{"compound": "orthorhombic strontium hafnate (SrHfO₃)", "space_group": "#74", "method": "evGW@r2SCAN", "theoretical lowest direct band-gap energy E_dir [eV]": 6.664, "expt.": "SrHfO3 (Pnma): band gap 6.1 eV (film, spectroscopic ellipsometry)"}
{"compound": "2H-WSe2", "space_group": "P63/mmc", "system": "+4.5% shear strain between [1-100] and [11-20]", "method": "SevenNet-l3i5+D3(BJ) (machine-learned potential)", "minimum optical phonon frequency ω_min at the Γ point (imaginary modes negative) [1/cm]": 15.70}
{"compound": "tetragonal AlMn₂Ge", "space_group": "#107", "system": "+1% strain applied along the [110] axis", "method": "r²SCAN", "theoretical VBM–CBM gap [eV]": 0.0}
{"compound": "ZrNbAlC", "space_group": "P63mc", "method": "MACE-MPA-0 (machine-learned potential)", "minimum optical phonon frequency ω_min at the Γ point (imaginary modes negative) [1/cm]": 68.65}
{"compound": "Ca3SSe2", "space_group": "P-3m1", "method": "PBEsol", "V/N [Å³ per atom]": 24}
{"compound": "monoclinic Hf₂ZrO₆", "space_group": "#8", "method": "HSE06", "theoretical lowest direct band-gap energy E_dir [eV]": 5.828}
{"compound": "L12 Pd₃Ti", "system": "biaxially strained by -1.5% in the (111) plane", "method": "HISS", "theoretical VBM–CBM gap [eV]": 0.0}
{"compound": "triclinic BiTe₂", "space_group": "#2", "method": "PBEsol", "a-axis length [Å]": 4.344, "unit-cell edge length b [Å]": 6.097, "c [Å]": 9.074, "calculated density [g/cm³]": 7.460, "mean nearest-neighbor separation [Å]": 2.895, "mean Te NN distance [Å]": 2.872}